With AM05, we obtain for La2CrAlO6 (space group P4/mmm) (remark: not the ground state) a volume per atom of 11 Å^3/atom.
Calculations on Mn3Zn11 (space group Immm) (-3% biaxial strain in the (001) plane, other dimensions held) with DFT (r2SCAN) yield a N(E) within ~0.4 eV of EF of 0.344 states/eV per atom, a spin polarisation in the vicinity of the Fermi level of -38.47 % and a max. atomic spin moment ms of 3.774 μ_B.
With Stillinger-Weber (force field), we obtain for 2H-ZnS a Hill-averaged shear modulus GH of 22.23 GPa, an E_Hill of 61.01 GPa, a C11 of 111.0 GPa, a C12 of 64.78 GPa, a C13 of 63.19 GPa and a C33 of 111.5 GPa. Measurements on it find a shear modulus of 33.3 GPa (single crystal), a Young's modulus of 87.3 GPa (single crystal), a C11 of 122 GPa (single crystal, ultrasonic), a C12 of 59 GPa (single crystal, ultrasonic), a C13 of 50.9 GPa and a C33 of 138 GPa (single crystal, ultrasonic).
With PBEsol+D3(BJ), we obtain for SnCl3Br (space group Pmn2_1) (external pressure of 1 GPa) an average electron effective mass of 0.71 mₑ.
With r2SCAN50, we obtain for ordered In0.25Al0.75As0.875P0.125 (space group P3m1) a calculated smallest direct gap of 4.280 eV.
Calculations on BeZn3Te4 (space group P-4m2) with AM05 yield a calculated band gap Eg of 1.6 eV.
With PET-MAD-S 1.6 (machine-learned potential), we obtain for Ta2SiC (space group P63/mmc) (remark: without LO-TO splitting) a highest phonon wavenumber at q = 0 (without LO–TO splitting) of 553 cm^-1.
With hybrid DFT (HSE06), we obtain for NaLaTi2O6 (space group P4/mmm) (cell parameters taken from NaLaZr2O6) a calculated smallest direct gap of 3.160 eV.
With DFT (r2SCAN), we obtain for HfSe (space group P63/mmc) a N(E) within ~0.2 eV of EF of 0.302 states/eV per atom, a Hill-averaged shear modulus GH of 88.09 GPa, an E_Hill of 217.5 GPa, a C11 of 211.9 GPa, a C12 of 94.10 GPa and a C13 of 90.14 GPa.
Calculations on HfSiO4 (space group I41/amd) (-1% uniaxial strain along [001]) with GAM (remark: doubtful) yield an average electron effective mass of 3.59 mₑ.
With DFT (PBEsol), we obtain for MnFe5In4 (space group P4/mmm) a N(E) within ~0.2 eV of EF of 1.171 states/eV per atom, a spin polarisation in the vicinity of the Fermi level of -51.44 % and a max. atomic spin moment ms of 2.186 μ_B.
With hybrid DFT (HSE06), we obtain for TlNa2Bi (space group Pmmn) (remark: doubtful) a calculated band gap Eg of 0.5 eV.
With DFT (PBEsol), we obtain for ordered Zr0.5Ti0.5Pd (space group P4/mmm) (biaxially strained by -0.5% in the (001) plane) a volume per atom of 17 Å^3/atom.
Calculations on Ni2O3 (space group Ia-3) with DFT (LDA) (remark: doubtful) yield a volume per atom of 9 Å^3/atom.
Calculations on Cs2PbF6 (space group Fm-3m) with DFT (r2SCAN) yield a volume per atom of 22 Å^3/atom.
Calculations on C8H6F3NO (space group P-1) (at 1.5 GPa) with HSE06+D3(BJ) yield a calculated band gap Eg of 4.4 eV.
With r2SCAN+rVV10, we obtain for NiCN2 (space group P6_3/mmc) (cell parameters taken from PbCN2) a net magnetic moment μ of 0.5 μB/atom.
Calculations on B19 WIr (space group Pmma) with hybrid DFT (HSE06) yield a N(E) within ~0.2 eV of EF of 0.483 states/eV per atom and a mean Fermi velocity ⟨vF⟩ of 6.517 10⁵ m/s.
Calculations on Mg4AlSe5 (space group I4/mmm) with PET-OMAD-S (machine-learned potential) yield a formation energy of -1.1 eV per atom.
Calculations on cyclohexaselenium (Se) with DFT (LDA) yield an average electron effective mass of 0.52 mₑ.
Calculations on In5AsSb4 (space group R3m) (+1.5% biaxial strain in the (0001) plane) with DFT (PBEsol) yield a N(E) within ~0.2 eV of EF of 0.060 states/eV per atom, a ΔE vs. the undeformed cell of 4.113 meV per atom and an average in-plane stress (tensile positive) of 1.292 GPa.
With hybrid DFT (HSE06), we obtain for RbAlS2 (space group P4_2/m) a formation energy of -1.4 eV per atom.
With vdW-DF-C09, we obtain for NiAg6 (space group R-3m) a calculated band gap Eg of 0.0 eV.
Calculations on ordered PbS0.25Te0.75 (space group R-3m) (biaxially strained by -3% in the (0001) plane) with DFT (r2SCAN) (remark: doubtful: the gap is so narrow that the bands may be inverted) yield a harmonic mean of the directional hole effective masses of 0.131 mₑ.
Calculations on ordered PbCdS1.5Se0.5 (space group P4/mmm) with hybrid DFT (HSE06) yield a calculated band gap Eg of 0.0 eV.
With r2SCAN+rVV10, we obtain for HfTi2SSe5 (space group P3m1) a volume per atom of 23 Å^3/atom.
Calculations on NaYCo4O8 (space group F-43m) with PET-OMat-S (machine-learned potential) (remark: without LO-TO splitting) yield a highest phonon wavenumber at q = 0 (without LO–TO splitting) of 731 cm^-1.
Calculations on ReIr3 (space group P6_3/mmc) with hybrid DFT (HSE06) yield a calculated band gap Eg of 0.0 eV.
With PET-OMat-S (machine-learned potential), we obtain for Ti4IrNi3 (space group R-3m) (biaxially strained by +1.6% in the (0001) plane) a volume per atom of 14 Å^3/atom.
With DFT (r2SCAN), we obtain for SrNiYTaO6 (space group F-43m) a formation energy of -2.9 eV per atom.
With DFT (PBEsol), we obtain for Cs2InH5 (space group P4/mmm) a C13 of 10.23 GPa, a C33 of 49.98 GPa, a C44 of 16.11 GPa, an isotropic Poisson ratio (VRH) of 0.203, a polycrystalline longitudinal elastic wave velocity vl of 2.985 km/s and a vt (polycrystal) of 1.822 km/s.
With hybrid DFT (HSE06), we obtain for Pb3Sn3S4Se2 (space group P3m1) an average electron effective mass of 0.21 mₑ.